{"formula": "O3-LiNiO2", "case": "(0001)-plane biaxial strain: +3.6%", "xc": "SCAN", "V/N [Å³ per atom]": 8.8}
{"formula": "GeSi2", "sg": "C2/m, No. 12", "case": "+2.4% strain applied along the [100] axis", "xc": "PBEsol", "lattice parameter a [angstrom]": 13.23, "unit cell dimension b [angstrom]": 3.897, "unit-cell edge length c [angstrom]": 5.501, "theoretical density [g/cc]": 3.346, "average distance from each atom to its closest neighbor [angstrom]": 2.378, "shortest bond length from Si to its first coordination sphere [angstrom]": 2.360}
{"formula": "WSeTe", "case": "sheet", "xc": "PBEsol", "formation energy per atom [eV atom⁻¹]": -0.30}
{"formula": "NiHI", "sg": "P6_3/mmc, No. 194", "xc": "r2SCAN", "remark": "doubtful: it includes the strain energy of another functional's geometry", "formation energy per atom [eV atom⁻¹]": 0.02}
{"formula": "NiFe", "sg": "Fmmm, No. 69", "lab value": "NiFe (tetrataenite, P4/mmm): density = 8.28 g/cm³", "xc": "PBEsol", "theoretical density [g/cc]": 8.799, "average distance from each atom to its closest neighbor [angstrom]": 2.448, "lattice parameter a [angstrom]": 4.917, "unit cell dimension b [angstrom]": 7.039, "unit-cell edge length c [angstrom]": 9.992}
{"formula": "Al2PAs", "sg": "R3m, No. 160", "case": "+3% biaxial (0001) strain at constant perpendicular cell length", "xc": "PBEsol", "remark": "without LO-TO splitting", "top zone-centre optical mode [cm^-1]": 396}
{"formula": "KYS2", "sg": "R-3m, No. 166", "case": "+1% strain applied along the [11-20] axis", "lab value": "unstrained KYS2 (R-3m): volume = 25.54 Å³/atom (293 K, diffraction)", "xc": "PBEsol", "V/N [Å³ per atom]": 25.2}
{"formula": "Sr2TiVO6", "sg": "P4/mmm, No. 123", "xc": "HSEsol", "net magnetic moment μ [μB per atom]": 0.10}
{"formula": "3R-GaSe", "case": "+2% biaxial (0001) strain at constant perpendicular cell length", "xc": "PET-OMAD-S+D3(BJ) (machine-learned potential)", "energy difference ΔE with respect to the unstrained lattice [meV atom⁻¹]": 6.806, "average in-plane stress (tensile positive) [GPa]": 2.283}
{"formula": "LiBi", "sg": "P4/mmm, No. 123", "case": "+0.8% strain applied along the [100] axis", "xc": "MACE-MPA-0 (machine-learned potential)", "energy difference ΔE with respect to the unstrained lattice [meV atom⁻¹]": 0.330, "axial stress under uniaxial loading (tensile positive) [GPa]": 0.544}
{"formula": "Fe7Co", "sg": "P2/m, No. 10", "case": "(100)-plane biaxial strain: -0.8%", "xc": "MACE-MPA-0 (machine-learned potential)", "energy difference ΔE with respect to the unstrained lattice [meV atom⁻¹]": 2.035, "average in-plane stress (tensile positive) [GPa]": -3.449}
{"formula": "wurtzite CdO", "sg": "P63mc", "lab value": "CdO (NaCl structure, Fm-3m): Debye temperature = 255 K (diffraction, divalent-ion scattering factors, X-ray Debye-Waller factors)", "xc": "PBEsol", "C44 [GPa]": 17.85, "ν_VRH": 0.425, "polycrystalline longitudinal sound velocity [km/s]": 4.360, "isotropic aggregate V_S [km/s]": 1.575, "Debye characteristic temperature from elastic data [K]": 210.0}
{"formula": "ScCu4In3O8", "sg": "C2/m, No. 12", "case": "(001)-plane biaxial strain: +0.8%", "xc": "PBE", "energy difference ΔE with respect to the unstrained lattice [meV atom⁻¹]": 0.977, "average in-plane stress (tensile positive) [GPa]": 1.722}
{"formula": "Zr2V3W4Mo", "sg": "Cmm2", "case": "+3% uniaxial strain along [010], other dimensions held", "xc": "MACE-MPA-0 (machine-learned potential)", "energy difference ΔE with respect to the unstrained lattice [meV atom⁻¹]": 15.54, "axial stress under uniaxial loading (tensile positive) [GPa]": 9.755}
{"formula": "fluorite-type CoSi2", "sg": "Fm-3m, No. 225", "case": "-3% strain applied along the [111] axis", "xc": "PET-MAD-S 1.6 (machine-learned potential)", "softest optical mode frequency at q = 0 (negative if unstable) [cm^-1]": 306.3}
{"formula": "Zn5S3Se2", "sg": "R3m", "case": "-1.2% uniaxial strain along [1-100]", "xc": "PET-OMat-S (machine-learned potential)", "V/N [Å³ per atom]": 21.4}
{"formula": "Cd3B2Si3C2", "sg": "P-6m2", "xc": "PBE", "theoretical density [g/cc]": 5.273, "average distance from each atom to its closest neighbor [angstrom]": 2.155, "lattice parameter a [angstrom]": 3.513, "unit-cell edge length c [angstrom]": 13.77, "mean distance between the Si site and its first-shell neighbors [angstrom]": 2.075}
{"formula": "NaBa4V3O12", "sg": "Im-3m", "xc": "r2SCAN", "largest local magnetic moment (spin contribution) [μB]": 0.000}
{"formula": "MgTl2FeF7", "sg": "Imma", "xc": "r2SCAN", "net magnetic moment μ [μB per atom]": 0.46}
{"formula": "Ba2CaWO6", "sg": "Fm-3m", "case": "+1.6% biaxial strain in the (001) plane", "xc": "GLLB-SC", "remark": "doubtful", "directionally averaged hole effective mass (harmonic mean) [m_0]": 2.167}
{"formula": "MgCdGe2O6", "sg": "R3, No. 146", "xc": "vdW-DF", "m_e* [m_0]": 0.25}
{"formula": "HfTa2MoC4", "sg": "R3m, No. 160", "case": "+3% strain applied along the [1-100] axis", "xc": "MACE-MPA-0 (machine-learned potential)", "energy difference ΔE with respect to the unstrained lattice [meV atom⁻¹]": 13.99, "axial stress under uniaxial loading (tensile positive) [GPa]": 13.10}
{"formula": "CaSrZr2O6", "sg": "P4/mmm", "xc": "PBE", "remark": "doubtful", "directionally averaged hole effective mass (harmonic mean) [m_0]": 1.291}
{"formula": "HfTiO4", "sg": "P-42_1m, No. 113", "case": "+1% strain applied along the [100] axis", "xc": "GW (G0W0 from PBE)", "computed min. direct gap [eV]": 3.994}